Calculated properties

SCAN predicts that Pb substituting for Al in TiAuAl (I4mm) (1 in 9) has a density of electronic states g(E) within roughly 0.4 eV on either side of the Fermi level of 0.545 states/eV per atom. rMS-RPBEl gives hafnium at the yttrium position (Hf_Y) (14-fold site) in Y4RuPt3 (P4/mmm, tetragonal) (site fraction 1/16) a density of electronic states g(E) within roughly 0.4 eV on either side of the Fermi level of 0.445 states/eV per atom. r2SCAN+rVV10 gives a neutral nickel vacancy (V_Ni) (next to 8 Ni, 2 Ta and 2 Zn) in TaNi6Zn (P4/mmm, tetragonal) (32-atom supercell, elemental reference states) (remark: doubtful: it includes the strain energy of another functional's geometry) a formation energy E_f of 1.87 eV. DFT-LDA predicts that Ge substituting for Zn in wurtzite ZnSe (P63mc) (1 in 18) (remark: doubtful: it includes the strain energy of another functional's geometry) has a substitution energy E_sub of 1.94 eV. r²SCAN predicts that titanium at the magnesium position (Ti_Mg) in cubic magnesium peroxide (site fraction 1/16) has a theoretical largest gap near EF of 2.493 eV and a theoretical E_gap (HOMO-LUMO) of 1.003 eV. In experiments on MgO2 (Pa-3), the optical gap is 4.41 eV (nanostructure, UV-Vis absorption). HSE gives strontium at the potassium position (Sr_K) (site 3 of 3) in K3NaZn2Sn2 (Pm, monoclinic) (site fraction 1/12) a substitution energy E_sub of -0.30 eV. MACE-MPA-0 (machine-learned potential) gives a neutral Sb interstitial in SrPdSb (P63/mmc) (24-atom cell, from the pure elements) a formation energy E_f of 1.02 eV. DFT-LDA gives PdPt3Te5Se3 (R3, rhombohedral) a volume per atom of 21.6 Å^3/atom. MS1 predicts that a neutral manganese vacancy (V_Mn) (site 2 of 2) in Na2MnSiSe4 (P-4, tetragonal) (cell size N_atoms = 32) has a total magnetization of the cell of 4.999 μ_B and a largest single-site spin moment (m_max) of 4.429 μ_B. GGA-PBEsol gives Fe substituting for Pd in Pd2NiTe4 (C2/m) (1 in 8) a substitution energy E_sub of 0.79 eV. GGA-PBEsol predicts that aluminum at the nickel position (Al_Ni) in ZrNi2Si2 (I4/mmm, tetragonal) (site fraction 1/10) has a substitution energy E_sub of 0.92 eV. PET-OMat-S (machine-learned potential) gives W8Mo (I4/mmm, tetragonal) a wavenumber of the lowest-lying optical phonon at the Brillouin zone centre (negative if imaginary) of 117.1 cm⁻¹.